DFT results

At the HSE06@PBE level, a (11-20) slab of Mg3STe2 (P3m1, No. 156) (film thickness 6.5 Å) shows a calculated minimum direct band gap of 3.189 eV. At the r²SCAN level, the (11-20) surface of Al2PSb (R3m) (8.2 Å film) shows a calculated minimum direct band gap of 1.447 eV. According to HSE06@PBE, 2H-molybdenum(IV) telluride (P63/mmc, No. 194) has a calculated minimum direct band gap of 1.523 eV. As measured, it has a smallest direct gap of 1.06 eV (spectroscopic ellipsometry). According to HSEsol, a (010) slab of BiSeI (bismuth selenide iodide) (Pnma, No. 62) (film thickness 4.2 Å) has a calculated minimum direct band gap of 2.788 eV. Experiment gives BiSeI (Pnma) a smallest direct gap of 1.39 eV (film, room-temperature photoluminescence peak). According to AM05, a film with its surfaces parallel to the (100) planes of Ga2O3 (gallium sesquioxide) (thickness ~12 Å, In replacing the outermost Ga atoms) has a calculated minimum direct band gap of 2.061 eV. At the PBE0@PBE level, a (110) slab of HfZrO4 (hafnium zirconate) (I41/a, No. 88) (film thickness 3.6 Å) shows a calculated minimum direct band gap of 6.364 eV. At the HSE06@PBE level, a (001) slab of ZnSnO3 (zinc tin trioxide) (C2/m, No. 12) (film thickness 12.0 Å) shows a calculated minimum direct band gap of 3.062 eV. When bulk ZnSnO3 (R-3) is measured, the optical gap is 3.7 eV (at an unstated temperature, by optical absorption). At the PBE0@PBE level, a (001) slab of SiGe (C2/m, No. 12) (10.2 Å thick hydrogen-passivated film) shows a calculated minimum direct band gap of 2.685 eV. According to PBEsol, a (010) slab of indium gallium aluminum arsenide (InGaAlAs3) (Imm2, No. 44) (film thickness 8.3 Å) has a calculated minimum direct band gap of 1.079 eV. At the HSE06 level, a 2D sheet of ScVAs2Br2 (Pm, No. 6) (1-layer) shows a calculated minimum direct band gap of 1.450 eV. According to HSE06@PBE, wurtzite magnesium selenide (P63mc, No. 186) has a calculated minimum direct band gap of 3.566 eV. Measurements on MgSe (zincblende, F-43m) find a band gap of 4.0 eV. At the HSE06@PBE level, a (100) slab of hafnium tin oxide (HfSnO4) (Cmmm, No. 65) (film thickness 6.7 Å) shows a calculated minimum direct band gap of 3.496 eV. According to PBE, a (11-20) slab of Ga5P2As3 (R3m, No. 160) (film thickness 5.9 Å) has a calculated minimum direct band gap of 0.536 eV. As measured, bulk GaAs0.6P0.4 (alloy, F-43m) has a band gap of 1.91 eV (300 K). According to r²SCAN, the (010) surface of Mg2CdZn2Te5 (Imm2) (4.4 Å film) has a calculated minimum direct band gap of 2.551 eV. At the r²SCAN level, a (110) slab of CaBrCl (calcium bromide chloride) (P2/m, No. 10) (film thickness 14.2 Å) shows a calculated minimum direct band gap of 5.157 eV. According to HSE06+D3(BJ), a (001) slab of AgP2 (silver diphosphide) (P21/c, No. 14) (film thickness 10.7 Å) (remark: doubtful: the step to a band edge, which was taken from another method's bands, may not hold here) has a calculated minimum direct band gap of 0.501 eV. At the PBEsol level, tin silicide (SnSi3) (R3m, No. 160) (remark: doubtful: the gap is so narrow that the bands may be crossed or inverted) shows a calculated minimum direct band gap of 0.248 eV. According to LDA, a 2D sheet of MoSTe (P63mc, No. 186) (2 layers thick) (remark: doubtful: the gap is so narrow that the bands may be crossed or inverted) has a calculated minimum direct band gap of 0.475 eV. According to HSE06, a sheet of SnSSe (C2/m) (2 layers) has a calculated minimum direct band gap of 1.556 eV. According to PBE, a (11-20) slab of B2NP (R3m, No. 160) (film thickness 7.2 Å) has a calculated minimum direct band gap of 0.801 eV. At the RPBE+D3 level, rutile tin(IV) oxide shows a calculated minimum direct band gap of 0.710 eV. Experimentally, it has a band gap of 3.7 eV (rutile, 0 K). According to PBE0@PBE, potassium magnesium antimonide (KMgSb) (P63mc, No. 186) has a calculated minimum direct band gap of 1.873 eV. At the B3LYP+D3(BJ) level, K2Sb2HfS6 (P-3, No. 147) shows a calculated minimum direct band gap of 2.966 eV. According to HSE06@PBE, a (100) slab of HInO2 (Pmn21, No. 31) (film thickness 6.7 Å) has a calculated minimum direct band gap of 3.180 eV. As measured, HInO2 (Pmn21) has an optical gap of 3.7 eV (at an unstated temperature, by diffuse reflectance, on a powder).